Relaxed structures from a DFT study of Er on Cd's site in CdSe (P63mc)

They can include metastable forms and reference structures, such as a clean host or a free molecule. Learned potentials proposed many of the starting structures, and made any amorphous part.

A periodic cell (Cd23ErSe24, charge +1), relaxed in r2SCAN+rVV10:
48
Lattice="8.6326 0 -7.0431 -4.3163 7.476 -7.0431 4.3163 7.476 7.0431" pbc="T T T"
Cd 2.129 8.705 -10.546
Se 4.316 4.98 -7.915
Se 2.169 8.719 -7.917
Se 6.473 8.738 -7.913
Cd 2.158 6.228 -7.038
Cd 6.425 6.268 -7.019
Cd 0.052 9.986 -7.022
Cd 4.314 9.971 -7.029
Cd 8.637 9.966 -7.031
Cd 6.47 13.647 -7.018
Se 4.324 2.501 -4.395
Se 8.641 2.49 -4.378
Se -2.17 6.227 -4.397
Se 2.164 6.244 -4.397
Se 6.473 6.229 -4.388
Se 0.004 9.968 -4.391
Se 4.319 9.968 -4.395
Se 8.622 9.967 -4.391
Se 6.48 13.704 -4.389
Cd 0.006 5.004 -3.574
Cd 4.311 4.994 -3.519
Cd 8.632 5.022 -3.491
Cd -2.116 8.697 -3.496
Cd 2.166 8.732 -3.518
Cd 6.466 8.723 -3.519
Cd 0.008 12.457 -3.517
Cd 4.322 12.454 -3.52
Cd 8.63 12.453 -3.512
Se 2.207 1.215 -0.89
Se -0.007 5.048 -0.895
Se 4.31 4.981 -0.88
Se 8.62 4.98 -0.867
Se 2.161 8.735 -0.872
Se 6.458 8.709 -0.874
Se 10.737 8.686 -0.894
Se 0 12.455 -0.877
Se 4.332 12.452 -0.876
Er -0.003 2.498 -0.03
Cd 6.462 6.226 0.007
Cd 2.193 6.269 0.015
Cd 4.318 9.969 0.011
Cd 8.578 9.975 0.012
Cd 2.17 13.647 0.009
Se 2.163 6.216 2.649
Se 6.478 6.214 2.648
Se 4.32 9.968 2.667
Cd 2.145 8.715 3.466
Cd 6.491 8.703 3.472

A periodic cell (Cd47ErSe48, charge +1), relaxed in r2SCAN+rVV10:
96
Lattice="0 0 14.0861 12.9489 7.476 0 0 14.9521 0" pbc="T T T"
Cd 6.471 6.228 0.013
Cd 2.203 6.281 0.022
Cd 4.315 9.968 0.011
Cd 8.563 9.982 0.021
Cd 2.176 13.638 0.02
Cd 6.476 13.704 0.013
Cd 10.739 13.755 0.025
Cd 8.631 17.445 0.012
Cd 12.947 17.446 0.013
Cd 4.383 17.461 0.024
Cd 10.773 21.115 0.025
Se 4.317 9.967 2.649
Se 0.002 2.493 2.653
Se 4.32 2.496 2.658
Se 2.162 6.23 2.656
Se 6.477 6.231 2.651
Se 0 9.964 2.651
Se 8.631 9.971 2.656
Se 2.156 13.702 2.655
Se 6.472 13.708 2.651
Se 10.786 13.706 2.659
Se 8.633 17.445 2.65
Se 10.794 21.179 2.659
Cd 4.326 4.991 3.536
Cd 2.16 8.729 3.531
Cd 6.468 8.719 3.531
Cd 0.001 12.448 3.537
Cd 4.322 12.454 3.53
Cd 8.621 12.465 3.536
Cd 6.483 16.196 3.533
Cd 10.789 16.206 3.533
Cd 8.627 19.931 3.532
Cd 0 5.026 3.559
Cd 10.756 8.703 3.555
Cd 2.197 16.175 3.556
Se 2.155 1.247 6.188
Se 0 4.98 6.19
Se 4.318 4.984 6.174
Se 8.631 4.983 6.17
Se 2.158 8.724 6.169
Se 6.474 8.719 6.169
Se 10.796 8.725 6.187
Se 0.001 12.458 6.174
Se 4.319 12.459 6.169
Se 8.632 12.46 6.174
Se 6.477 16.197 6.172
Se 10.79 16.2 6.171
Cd 2.167 6.238 7.039
Cd 6.476 6.23 7.043
Cd 0 9.965 7.043
Cd 4.318 9.968 7.038
Cd 8.624 9.97 7.038
Cd 2.162 13.695 7.038
Cd 6.474 13.706 7.043
Cd 10.783 13.713 7.04
Cd 4.326 17.446 7.04
Cd 8.632 17.445 7.043
Cd 10.789 21.172 7.037
Cd 0.001 2.492 7.068
Se 0.002 2.493 9.729
Se 4.331 2.499 9.687
Se 2.174 6.24 9.686
Se 6.476 6.229 9.687
Se -0.001 9.964 9.686
Se 4.317 9.967 9.682
Se 8.618 9.976 9.685
Se 2.159 13.687 9.685
Se 6.473 13.707 9.687
Se 10.776 13.715 9.686
Se 8.633 17.445 9.686
Se 10.79 21.166 9.684
Cd 0.001 5.02 10.501
Cd 10.762 8.706 10.5
Cd 2.188 16.178 10.502
Cd 4.325 4.988 10.562
Cd 2.16 8.733 10.556
Cd 6.465 8.717 10.555
Cd -0.001 12.449 10.558
Cd 4.325 12.453 10.555
Cd 8.624 12.464 10.561
Cd 6.483 16.195 10.558
Cd 10.789 16.206 10.558
Cd 8.627 19.931 10.558
Se 4.311 4.983 13.21
Se 8.615 4.977 13.205
Se 2.155 8.742 13.203
Se 6.456 8.71 13.201
Se 10.734 8.689 13.193
Se 4.333 12.451 13.202
Se 8.633 12.457 13.209
Se 12.946 12.527 13.193
Se 2.214 16.166 13.194
Se 6.489 16.187 13.204
Se 10.79 16.217 13.205
Se 12.947 19.938 13.207
Er 0 2.496 14.042

A periodic cell (Cd23ErSe24, charge +1), relaxed in HSE06:
48
Lattice="8.6326 0 -7.0431 -4.3163 7.476 -7.0431 4.3163 7.476 7.0431" pbc="T T T"
Cd 4.315 4.977 -10.554
Cd 2.126 8.701 -10.542
Se 4.314 4.978 -7.914
Se 2.171 8.713 -7.917
Se 6.47 8.74 -7.914
Cd 2.158 6.226 -7.037
Cd 6.417 6.275 -7.019
Cd 0.06 9.985 -7.021
Cd 4.312 9.968 -7.029
Cd 8.633 9.966 -7.032
Cd 6.46 13.635 -7.019
Se 4.329 2.507 -4.396
Se 8.64 2.493 -4.363
Se -2.17 6.232 -4.397
Se 2.17 6.247 -4.396
Se 6.475 6.232 -4.391
Se 0.007 9.972 -4.392
Se 4.322 9.972 -4.394
Se 8.622 9.97 -4.392
Se 6.482 13.707 -4.39
Cd 0.01 5.01 -3.582
Cd 4.315 4.997 -3.518
Cd 8.632 5.03 -3.492
Cd -2.108 8.7 -3.496
Cd 2.171 8.734 -3.516
Cd 6.468 8.725 -3.517
Cd 0.013 12.458 -3.514
Cd 4.326 12.454 -3.519
Se 2.222 1.205 -0.896
Se 4.306 4.977 -0.877
Se 8.612 4.975 -0.868
Se -0.008 5.064 -0.898
Se 2.157 8.739 -0.871
Se 6.452 8.706 -0.873
Se 10.716 8.675 -0.899
Se 4.332 12.448 -0.874
Se -0.004 12.456 -0.873
Er -0.009 2.49 -0.04
Cd 6.459 6.223 0.007
Cd 2.202 6.274 0.013
Cd 4.316 9.967 0.014
Cd 8.563 9.978 0.012
Cd 2.171 13.635 0.01
Se 2.167 6.215 2.647
Se 6.482 6.215 2.648
Se 4.323 9.969 2.677
Cd 2.142 8.713 3.46
Cd 6.5 8.704 3.463

A periodic cell (Cd23ErSe24, net moment 1 μB), relaxed in HSE06:
48
Lattice="8.6326 0 -7.0431 -4.3163 7.476 -7.0431 4.3163 7.476 7.0431" pbc="T T T"
Cd 4.316 4.977 -10.548
Cd 2.128 8.698 -10.54
Se 4.309 4.977 -7.91
Se 2.172 8.712 -7.915
Se 6.472 8.741 -7.915
Cd 2.154 6.227 -7.03
Cd 6.411 6.277 -7.017
Cd 0.062 9.983 -7.013
Cd 4.315 9.967 -7.025
Cd 8.634 9.966 -7.024
Cd 6.451 13.632 -7.016
Se 4.329 2.507 -4.387
Se 8.639 2.489 -4.384
Se -2.167 6.233 -4.387
Se 2.171 6.249 -4.39
Se 6.474 6.232 -4.39
Se 0.013 9.975 -4.384
Se 4.324 9.97 -4.391
Se 8.625 9.968 -4.384
Se 6.483 13.702 -4.387
Cd 0.013 5.01 -3.574
Cd 4.314 4.998 -3.51
Cd 8.631 5.025 -3.498
Cd -2.108 8.707 -3.498
Cd 2.174 8.735 -3.505
Cd 6.469 8.724 -3.512
Cd 0.02 12.462 -3.505
Cd 4.33 12.451 -3.51
Se 2.227 1.197 -0.887
Se 4.301 4.973 -0.871
Se 8.607 4.971 -0.873
Se -0.01 5.065 -0.89
Se 2.155 8.732 -0.862
Se 6.449 8.7 -0.87
Se 10.714 8.678 -0.882
Se 4.331 12.444 -0.867
Se -0.008 12.454 -0.866
Er -0.002 2.489 -0.057
Cd 6.456 6.218 0.015
Cd 2.202 6.27 0.03
Cd 4.315 9.963 0.024
Cd 8.551 9.98 0.023
Cd 2.17 13.627 0.022
Se 2.17 6.22 2.664
Se 6.49 6.216 2.655
Se 4.326 9.968 2.685
Cd 2.145 8.718 3.479
Cd 6.501 8.705 3.474

A periodic cell (Cd23ErSe24, charge +1), relaxed in DD-RSH-CAM with forces of up to 0.11 eV/Å left:
48
Lattice="8.6326 0 -7.0431 -4.3163 7.476 -7.0431 4.3163 7.476 7.0431" pbc="T T T"
Cd 4.314 4.977 -10.554
Cd 2.126 8.701 -10.541
Se 4.316 4.978 -7.914
Se 2.172 8.712 -7.916
Se 6.471 8.741 -7.914
Cd 2.16 6.225 -7.037
Cd 6.417 6.277 -7.019
Cd 0.062 9.984 -7.022
Cd 4.313 9.968 -7.028
Cd 8.633 9.968 -7.032
Cd 6.459 13.634 -7.019
Se 4.33 2.507 -4.397
Se 8.64 2.493 -4.361
Se -2.172 6.232 -4.397
Se 2.171 6.248 -4.396
Se 6.475 6.231 -4.391
Se 0.006 9.972 -4.392
Se 4.322 9.972 -4.394
Se 8.621 9.971 -4.391
Se 6.482 13.707 -4.39
Cd 0.01 5.012 -3.584
Cd 4.315 4.997 -3.517
Cd 8.632 5.03 -3.491
Cd -2.109 8.7 -3.495
Cd 2.171 8.735 -3.516
Cd 6.468 8.724 -3.517
Cd 0.013 12.457 -3.514
Cd 4.326 12.454 -3.519
Se 2.226 1.203 -0.897
Se 4.305 4.976 -0.877
Se 8.611 4.974 -0.868
Se -0.008 5.068 -0.899
Se 2.157 8.74 -0.871
Se 6.45 8.705 -0.873
Se 10.713 8.673 -0.9
Se 4.333 12.448 -0.874
Se -0.004 12.457 -0.873
Er -0.008 2.49 -0.042
Cd 6.458 6.223 0.007
Cd 2.202 6.276 0.013
Cd 4.316 9.967 0.016
Cd 8.561 9.978 0.011
Cd 2.173 13.634 0.01
Se 2.166 6.213 2.647
Se 6.482 6.214 2.649
Se 4.323 9.969 2.68
Cd 2.14 8.712 3.459
Cd 6.502 8.704 3.462

A periodic cell (Cd23ErSe24, net moment 1 μB), relaxed in DD-RSH-CAM with forces of up to 0.12 eV/Å left:
48
Lattice="8.6326 0 -7.0431 -4.3163 7.476 -7.0431 4.3163 7.476 7.0431" pbc="T T T"
Cd 4.316 4.976 -10.548
Cd 2.128 8.698 -10.539
Se 4.309 4.977 -7.91
Se 2.173 8.711 -7.914
Se 6.472 8.742 -7.915
Cd 2.155 6.227 -7.031
Cd 6.41 6.279 -7.017
Cd 0.064 9.982 -7.013
Cd 4.315 9.968 -7.024
Cd 8.634 9.967 -7.025
Cd 6.45 13.631 -7.016
Se 4.331 2.507 -4.387
Se 8.639 2.489 -4.382
Se -2.169 6.233 -4.387
Se 2.172 6.25 -4.39
Se 6.475 6.231 -4.39
Se 0.013 9.975 -4.384
Se 4.324 9.97 -4.391
Se 8.624 9.969 -4.384
Se 6.484 13.703 -4.387
Cd 0.013 5.011 -3.576
Cd 4.314 4.998 -3.51
Cd 8.631 5.025 -3.498
Cd -2.108 8.708 -3.497
Cd 2.174 8.735 -3.505
Cd 6.469 8.724 -3.512
Cd 0.02 12.462 -3.505
Cd 4.33 12.451 -3.51
Se 2.231 1.195 -0.888
Se 4.301 4.973 -0.871
Se 8.606 4.971 -0.873
Se -0.01 5.07 -0.892
Se 2.155 8.733 -0.862
Se 6.448 8.699 -0.87
Se 10.71 8.676 -0.883
Se 4.332 12.443 -0.867
Se -0.008 12.455 -0.866
Er -0.001 2.489 -0.061
Cd 6.455 6.217 0.015
Cd 2.202 6.271 0.03
Cd 4.315 9.963 0.025
Cd 8.55 9.98 0.023
Cd 2.171 13.626 0.021
Se 2.17 6.219 2.664
Se 6.49 6.215 2.654
Se 4.326 9.968 2.688
Cd 2.144 8.717 3.478
Cd 6.503 8.704 3.472
